Mean speed of sound: calculated and measured

### Ruddlesden-Popper SrLa2Al2O7
| source | value | notes |
|---|---|---|
| DFT (r2SCAN) | 4.45 km/s | calculated |
| experiment | 4.623 km/s | polycrystal, 88.1% dense, ultrasonic |

### AgInTe2 (I-42d)
| source | value | notes |
|---|---|---|
| r2SCAN+rVV10 | 1.71 km/s | calculated |
| experiment | 1.691 km/s | polycrystal, 295 K, Debye average of ultrasonic pulse-echo speeds |
| experiment | 1.704 km/s | polycrystal |

### bcc Fe (Im-3m)
| source | value | notes |
|---|---|---|
| DFT (r2SCAN) | 3.26 km/s | calculated |
| experiment | 3.488 km/s | Debye velocity from nuclear resonant inelastic x-ray scattering |
| experiment | 3.47 km/s | polycrystal, 300 K, nuclear resonant inelastic X-ray scattering |

### MgAgAs-type LuAuSn
| source | value | notes |
|---|---|---|
| DFT (r2SCAN) | 2.34 km/s | calculated |
| experiment | 2.217 km/s | polycrystal |

### Ga-I
| source | value | notes |
|---|---|---|
| DFT (r2SCAN) | 2.92 km/s | calculated |
| experiment | 2.965 km/s | single crystal, 4.2 K |

### CuAl2-type Zr2Ni
| source | value | notes |
|---|---|---|
| DFT (r2SCAN) | 1.78 km/s | calculated |
| experiment | 2.037 km/s | polycrystal, 295 K, Debye average of measured longitudinal and transverse speeds |

### C54-TiSi2
| source | value | notes |
|---|---|---|
| DFT (r2SCAN) | 5.99 km/s | calculated |
| experiment | 5.894 km/s | single crystal, Hill average of Nakamura's measured single-crystal elastic constants |

### Mo2C (Pbcn)
| source | value | notes |
|---|---|---|
| DFT (r2SCAN) | 4.63 km/s | calculated |
| experiment | 4.343 km/s | polycrystal, ultrasonic pulse-echo |